## NbMoN2 in P-3m1, -1.5% axial strain in the [0001] direction
r2SCAN results
lattice constant a: 2.901 Å
c lattice constant: 5.667 Å
ρ: 8.719 g cm⁻³
average nearest-neighbor distance: 2.186 Å
smallest first-neighbour distance of niobium: 2.210 Å
longest Nb bond length in the first coordination shell: 2.210 Å

## ordered In0.5Al0.5P0.5Sb0.5 in Pmm2, ε_biax = +1.5% in the (010) plane, all other strains zero
WC results
theoretical direct band gap: 0.171 eV

## ordered InP0.75As0.25 in Amm2, +1.5% [100]/[001] shear strain
PET-OMat-S+D3(BJ) (machine-learned potential) results
strain energy per atom: 0.782 meV atom⁻¹
shear stress τ: 0.613 GPa

## B2 IrAl in Pm-3m, at 2 GPa
PBE results
remark: doubtful
density of states within about 0.2 eV of the Fermi energy: 0.247 states/eV per atom

## ordered Mg0.25Cd0.25Zn0.5O in Amm2, uniaxial strain ∥ [010]: +1.5%, transverse dimensions constant
r2SCAN+D3(BJ) results
theoretical direct band gap: 1.141 eV

## ZrSi2C3 in P3m1
HSEsol results
theoretical band-gap energy: 0.6 eV

## IrCuAl4 in P4/mmm
PBE results
remark: doubtful: the k-mesh, or the interpolation on it, may be too coarse
density of states within about 0.2 eV of the Fermi energy: 0.414 states/eV per atom

## YTaO4 (yttrium orthotantalate) in I-4m2, (001) biaxial strain, ε = +1.6%
r2SCAN results
cell volume per atom: 15 Å3/atom
expt.: unstrained YTaO4 (P2/c): volume = 12.25 Å³/atom (diffraction)

## MgLa6Al in P4/mmm
r2SCAN results
cell volume per atom: 32 Å3/atom

## SrSi2 in P4132
PBE results
cell volume per atom: 23 Å3/atom
expt.: volume = 23.04 Å³/atom (diffraction)

## ZrTaV2N4 in R-3m
PET-OMAD-S (machine-learned potential) results
Voigt–Reuss–Hill shear modulus: 105.1 GPa
aggregate Young's modulus Y (VRH): 280.2 GPa
stiffness matrix element C11: 404.7 GPa
stiffness matrix element C12: 183.8 GPa
stiffness matrix element C13: 250.1 GPa
stiffness matrix element C33: 344.0 GPa

## 15R-zinc monosulfide in R3m
PBE results
cell volume per atom: 20 Å3/atom
expt.: volume = 19.85 Å³/atom (15-layer polytype, diffraction)